First-principles data

GGA-PBEsol run on Si2CO6 (C2, No. 5), B_{C}, 25% B substitution finished: cell parameter a = 7.646 Å, lattice parameter b = 4.859 Å, c-axis lattice parameter = 5.095 Å, ⟨d_NN⟩ (dopant site, 4-fold coordination) = 1.452 Å, atomic volume change ΔΩ/Ω_0 = 1.873 %
GGA-PBEsol run on TaSi4C5 (R3m, No. 160) finished: cell parameter a = 3.126 Å, c-axis lattice parameter = 39.23 Å
GGA-PBEsol run on SrPbZrTiO6 (P4mm, No. 99) finished: cell parameter a = 3.988 Å, c-axis lattice parameter = 8.289 Å, density = 6.674 g/cc, ⟨d_NN⟩ = 2.082 Å, average bond length from Zr to its 5 closest atoms = 2.034 Å
PBE+D3(BJ) run on WSSe (P3m1), P substituting for Se (site 2 of 4), 1 in 12 finished: cell parameter a = 3.213 Å, c-axis lattice parameter = 24.66 Å, ⟨d_NN⟩ (dopant site, 3-fold coordination) = 2.417 Å, atomic volume change ΔΩ/Ω_0 = -0.882 %
GGA-PBE run on H-LaBO3 (P2_1/m, No. 11) finished: cell parameter a = 4.200 Å, lattice parameter b = 5.127 Å, c-axis lattice parameter = 6.440 Å, density = 4.994 g/cc, ⟨d_NN⟩ = 1.587 Å, interaxial angle β in the conventional cell = 108.5 ° [expt.: a = 6.348, b = 5.084, c = 4.186 Å (diffraction, on the paper's own axes), density = 5.12 g/cm³ (high-temperature monoclinic, X-ray density)]
GGA-PBEsol run on Pb5SeTe4 (R-3m) finished: cell parameter a = 4.503 Å, c-axis lattice parameter = 55.10 Å
r²SCAN run on InB3P2Sb2 (R3m, No. 160) finished: cell parameter a = 3.695 Å, c-axis lattice parameter = 36.98 Å, density = 5.159 g/cc, ⟨d_NN⟩ = 2.129 Å, minimum interatomic distance = 1.948 Å
r²SCAN run on BeZrB (P-6m2, No. 187) finished: cell parameter a = 3.412 Å, c-axis lattice parameter = 3.497 Å
GGA-PBE run on GaAl5N6 (Cm, No. 8) finished: cell parameter a = 11.49 Å, lattice parameter b = 3.143 Å, c-axis lattice parameter = 7.432 Å, interaxial angle β in the conventional cell = 104.7 °
GGA-PBEsol run on PbS2 (Ibam, No. 72), In_{Pb}, doped with 25% indium and biaxially strained by +1% in the (100) plane finished: cell parameter a = 5.902 Å, lattice parameter b = 6.131 Å, c-axis lattice parameter = 7.536 Å, ⟨d_NN⟩ (dopant site, 8-fold coordination) = 3.006 Å, atomic volume change ΔΩ/Ω_0 = -1.551 %
r²SCAN run on InB2PAs2 (P3m1, No. 156) finished: cell parameter a = 3.620 Å, c-axis lattice parameter = 9.175 Å
GGA-PBEsol run on TaWMo2N4 (P3m1, No. 156), B_{N} (next to 3 Mo and 3 W), 6.25% B substitution finished: cell parameter a = 2.860 Å, c-axis lattice parameter = 11.46 Å, ⟨d_NN⟩ (dopant site, 6-fold coordination) = 2.186 Å, atomic volume change ΔΩ/Ω_0 = 0.654 %
GGA-PBE run on SnC (R3m, No. 160), B_{C} (site 2 of 5), 5% B substitution finished: cell parameter a = 3.599 Å, c-axis lattice parameter = 44.26 Å, ⟨d_NN⟩ (dopant site, 4-fold coordination) = 2.230 Å, atomic volume change ΔΩ/Ω_0 = 0.680 %
LDA run on L11 PdPt (R-3m, No. 166), Li_{Pd}, 1 of 16 replaced finished: cell parameter a = 2.726 Å, c-axis lattice parameter = 13.42 Å, ⟨d_NN⟩ (dopant site, 12-fold coordination) = 2.695 Å, atomic volume change ΔΩ/Ω_0 = -0.632 %
GGA-PBEsol run on zinc-blende GaAs (F-43m) finished: cell parameter a = 5.690 Å, density = 5.215 g/cc, ⟨d_NN⟩ = 2.464 Å, minimum interatomic distance = 2.464 Å [expt.: a = 5.653 Å (300 K), density = 5.32 g/cm³ (semi-insulating)]
GGA-PBE run on monoclinic CoGe (C2/m, No. 12) finished: cell parameter a = 11.71 Å, lattice parameter b = 3.759 Å, c-axis lattice parameter = 4.929 Å, density = 8.161 g/cc, ⟨d_NN⟩ = 2.397 Å, interaxial angle β in the conventional cell = 99.36 ° [expt.: a = 11.65, b = 3.807, c = 4.945 Å (on the paper's own axes), density = 8.24 g/cm³ (Ni3Sn4 type, pycnometric)]
GGA-PBE run on K (Im-3m) (remark: doubtful) finished: cell parameter a = 5.281 Å, ⟨d_NN⟩ = 4.573 Å, average bond length from K to its 8 closest atoms = 4.573 Å [expt.: a = 5.25 Å (bcc, equilibrium value at absolute zero)]
GGA-PBE run on ScCu (R-3m, No. 166) finished: cell parameter a = 4.612 Å, c-axis lattice parameter = 5.653 Å, density = 5.191 g/cc, ⟨d_NN⟩ = 2.824 Å, average bond length from Cu to its 8 closest atoms = 2.825 Å
r²SCAN run on TiP-type HfP (P6_3/mmc, No. 194) finished: cell parameter a = 3.665 Å, c-axis lattice parameter = 12.35 Å [expt.: a = 3.65 Å (hexagonal)]
r²SCAN+D3(BJ) run on HfSnS4 (P3m1, No. 156) finished: cell parameter a = 3.641 Å, c-axis lattice parameter = 11.88 Å
PBE+D3(BJ) run on Hf3ZrS8 (C2/m) finished: cell parameter a = 23.81 Å, lattice parameter b = 3.611 Å, c-axis lattice parameter = 6.245 Å, interaxial angle β in the conventional cell = 105.2 °
GGA-PBEsol run on rhombohedral BaTiO3, Sn_{Ti}, -3% (0001) epitaxial strain, dopant fraction 1/7 finished: cell parameter a = 5.488 Å, c-axis lattice parameter = 7.052 Å, ⟨d_NN⟩ (dopant site, 6-fold coordination) = 2.044 Å, atomic volume change ΔΩ/Ω_0 = 0.655 %
GGA-PBEsol run on CsCNS (Pnma, No. 62) finished: cell parameter a = 7.943 Å, lattice parameter b = 6.244 Å, c-axis lattice parameter = 8.264 Å [expt.: a = 7.978, b = 6.332, c = 8.332 Å (diffraction, on the paper's own axes)]
r²SCAN run on orthorhombic CaH2 finished: cell parameter a = 5.895 Å, lattice parameter b = 3.559 Å, c-axis lattice parameter = 6.772 Å, density = 1.968 g/cc, ⟨d_NN⟩ = 2.290 Å, minimum interatomic distance = 2.241 Å [expt.: a = 5.995, b = 3.598, c = 6.806 Å (293 K, diffraction, on the paper's own axes), density = 1.9 g/cm³ (298 K)]